When Si5Ge7 in Cm, #8 (at 1 GPa) is calculated with Tersoff (force field), the V/N is 21.2 Å^3/atom.
When 1T-hafnium disulphide in P-3m1, #164 is calculated with LDA, the V/N is 20.3 Å^3/atom.
We ran PBEsol on w-aluminum nitride (+2% [11-20] uniaxial strain) and found that its V/N is 10.6 Å^3/atom. In experiments on unstrained AlN (P63mc), the volume is 10.43 Å³/atom (diffraction).
We ran SevenNet-0 (machine-learned potential) on SnSb2O6 in R3, #146 (ordered, space group R3, 35% unlike pairs) and found that its V/N is 16.3 Å^3/atom.
When Ni2CuSn in P3m1, #156 ((0001) in-plane biaxial strain of -3%) is calculated with MACE-MPA-0 (machine-learned potential), the V/N is 12.9 Å^3/atom. As measured, unstrained Ni2CuSn (Fm-3m) has a volume of 13.05 Å³/atom (diffraction).
When C15 RbBi2 is calculated with PET-OMat-S (machine-learned potential), the V/N is 38.0 Å^3/atom.
When Hf3Ti2O10 in I4/mmm is calculated with PBEsol, the V/N is 10.0 Å^3/atom.
When Tl2TeCl6 in Fm-3m, #225 (+2% [001] uniaxial strain) is calculated with LDA, the V/N is 25.9 Å^3/atom. When unstrained Tl2TeCl6 (Fm-3m) is measured, the volume is 28.68 Å³/atom (diffraction).
When GePb2 in I-4m2, #119 is calculated with PBEsol, the V/N is 34.9 Å^3/atom.
We ran MACE-MPA-0 (machine-learned potential) on In4GaP2As3 in Imm2 (+1% biaxial strain in the (100) plane) and found that its V/N is 27.6 Å^3/atom.
When LiMn2BiO4 in P4/nmm is calculated with PBE+U, the V/N is 14.8 Å^3/atom.
When Mg6SeTe5 in Cmmm, #65 ((001) in-plane biaxial strain of +1.6%) is calculated with LDA, the V/N is 25.6 Å^3/atom.